With DFT (r2SCAN), we obtain for the (100) surface of Lu2MgO4 (Fd-3m) (remark: may be polar) a surface formation energy of 1.70 J/m2.
Calculations on AlSiCN (P3m1) (temperature: 300) with Boltzmann equation in r2SCAN yield an orientation-averaged phonon thermal conductivity at 300 K from r²SCAN Boltzmann transport calculations of 295.18 W m⁻¹ K⁻¹, a lattice thermal conductivity along the least conductive direction at 300 K (r2SCAN) of 233.6 W m⁻¹ K⁻¹, a κ_ph anisotropy ratio (max/min, 300 K, r2SCAN-BTE) of 1.40, an average relative linewidth ⟨Γ/ω⟩ at 300 K from the r2SCAN phonon Boltzmann equation of 0.18 % and a r2SCAN BTE coherent share of κ_lat at 300 K of 0.03 %.
Calculations on PrSiS3 (P21/c) with r2SCAN+rVV10 yield a G-modulus of 28 GPa and a Young's modulus E of 71 GPa.
Calculations on Li3BC2 (P-3m1) with r2SCAN, for the best-conducting or the mean polarisation (remark: above a zero of ε1 at 2.89 eV that is too damped to count) yield an E_pl of the lowest plasmon mode (best-conducting or average polarization) of 5.63 eV.
With DFT (r2SCAN), we obtain for K2LiVO4 (Cmc21) a formation enthalpy of -2.44 eV/atom.
Calculations on LaErSc2O6 (Pmc21) with DFT (r2SCAN) yield an optical dielectric constant calculated with r2SCAN of 4.49.
With DFT (r2SCAN), we obtain for V2CCl2 (P-3m1) (remark: only rough, in a semimetal) a ratio of the second-largest to the largest principal plasma energy of 1.
Calculations on Ag2AlBO4 (I-4) with DFT (r2SCAN) yield a formation enthalpy of -1.86 eV/atom.
Calculations on CuPS (Pnma) with DFT (r2SCAN) yield an atomic volume of 17.3 Å³/atom.
Calculations on the (10-12) surface of Mg3SiB4 (P-6m2) with DFT (r2SCAN) yield a surface formation energy of 1.51 J/m2.
With DFT (r2SCAN), we obtain for Pd6Ag5Zn (Immm) a magnetic moment of 0.00 Bohr magnetons per atom.
Calculations on gamma-Y2Si2O7 (P21/c) with DFT (r2SCAN) yield a maximum directional lattice thermal conductivity at 300 K from the Boltzmann transport equation with r2SCAN of 6.57 W m⁻¹ K⁻¹ and a r2SCAN-calculated κ_ph/CLTE at T = 300 K of 3.71 MW/m.
With hybrid DFT (HSE06), we obtain for defect chalcopyrite CdAl2S4 (I-4) a calculated smallest direct band-gap energy E_g,dir of 4.07 eV. Measurements on it find an optical gap of 3.94 eV (assuming a direct transition, at 85 K, from optical transmittance and reflectance, on a single crystal).
With r2SCAN+rVV10, we obtain for Ti3Ag (Pm-3m) a maximum local magnetic moment of 0.90 Bohr magnetons, a J_s of 0.57 T, a magnitude of the spin polarisation of the Fermi-level density of states of 59 % and an energy of the lowest non-ferromagnetic order relative to the ferromagnetic state of 7.6 meV per magnetic atom.
With PBEsol, from the optical spectrum, we obtain for Ti2O2N (C2/m) (wavelength: 555, thickness: 200) a Drude plasma frequency of 3.44 eV.
With DFT (r2SCAN), we obtain for Sc2Se3 (R-3m) a G-modulus of 17 GPa and a Young's modulus E of 41 GPa.